Compound; Space group; System; measured; Method; Remark; Result
ordered Ga₀.₅Al₀.₅P; Pmc2₁; uniaxial strain ε = +1.2% along [001]; -; GGA-PBEsol; -; "maximum first-shell P–neighbour separation r_max 2.389 angstrom; avg. transverse strain ε_T -0.227 %"
Cu₂CaO₄; I4₁/a; -4.5% equibiaxial strain in (001), other strain components zero; -; r²SCAN; -; "mean nearest-neighbor separation 1.886 angstrom; minimum distance from Ca to its nearest neighbors 2.346 angstrom; maximum first-shell Ca–neighbour separation r_max 2.361 angstrom"
gamma-copper(I) chloride; -; uniaxial strain ε = +1.5% along [110]; unstrained CuCl (F-43m): volume = 19.90 Å³/atom (diffraction); PET-OMAD-S+D3(BJ) (machine-learned potential); -; volume per atom 17.9 Å³ per atom
Al₂GaB₃N₆; Amm2; -; -; LDA; -; volume per atom 11.0 Å³ per atom
MoTiN₂; P-6m2; at 3 GPa; -; PET-OMat-S (machine-learned potential); without LO-TO splitting; top zone-centre optical mode 632 1/cm
InGaAl2N4; P3m1; -; -; GGA-PBE; doubtful; total (electronic + ionic) dielectric constant 10.5
titanium dioxide; Pnma; (010) biaxial strain, ε = +2%; unstrained TiO2 (P42/mnm): volume = 10.39 Å³/atom (300 K, diffraction); GFN1-xTB (tight binding); doubtful: it relaxed to a cell whose proportions differ from the given one's by over 8%; volume per atom 15.2 Å³ per atom
ordered InP₀.₄As₀.₆; Imm2; (010) biaxial strain, ε = -1%; -; PET-MAD-S 1.6 (machine-learned potential); -; volume per atom 26.9 Å³ per atom
GeSiO4; P-421m; at 2.5 GPa; -; GGA-PBE; -; computed minimum vertical band gap 3.072 eV
BaSrZr2O6; Imm2; -3% biaxial strain in the (010) plane, other dimensions held; -; revPBE; -; computed E_g 3.78 eV
bismuth tantalate; Cmmm; P2/m starting geometry; -; MACE-MPA-0 (machine-learned potential); -; total-energy difference E − E_Cmmm 0.00 meV atom⁻¹
Be₂Li₂CS; P4mm; -; -; RPBE; -; computed E_g 1.52 eV
KCoSiO4; Cc; -; -; PBE+U; -; magnetization M 0.00 μ_B/atom
PbSiCSn; P3m1; -; -; PET-OMat-S (machine-learned potential); -; E_f 0.48 eV/atom
TaMnGe4; C2/m; -1.2% uniaxial strain along [010]; -; PET-OMat-S (machine-learned potential); -; volume per atom 15.3 Å³ per atom
Zn₂RuLi; Fm-3m; -; -; MACE-MPA-0 (machine-learned potential); -; E_f -0.10 eV/atom
sulfur; P3₁21; -; S (orthorhombic, Fddd): bulk modulus = 7.7 GPa; r²SCAN; -; compression modulus 13 GPa
Sn₂ZrHfO₈; Pm; -; -; GGA-PBEsol; -; electron effective mass m* 0.60 m₀
Ni₃CoB₂; Fmm2; +1.5% equibiaxial strain in (001), other strain components zero; -; LDA; -; magnetization M 0.12 μ_B/atom
Hg3CdS2Te2; P4/mmm; -; -; PET-MAD-S 1.6 (machine-learned potential); -; volume per atom 25.0 Å³ per atom
Zn₅Mg₂O₇; R3m; (10-10) biaxial strain, ε = +1%; -; GGA-PBEsol; -; volume per atom 12.0 Å³ per atom
tantalum carbide; P6₃/mmc; at 10 GPa; -; r2SCAN+rVV10; -; "electronic density of states at the Fermi level N(E_F) 0.292 states/eV per atom; average band velocity magnitude at E_F 6.722 10⁵ m/s"
ordered Cd₀.₇₅Zn₀.₂₅Se; Pm; at 8 GPa; -; GGA-PBEsol; -; "maximum first-shell Zn–neighbour separation r_max 2.387 angstrom; volume change -10.72 %"
Nb₂PbSrO₆; P4/mmm; uniaxial strain ε = +2% along [001]; -; GGA-PBEsol; -; N(E) within ~0.2 eV of E_F 0.306 states/eV per atom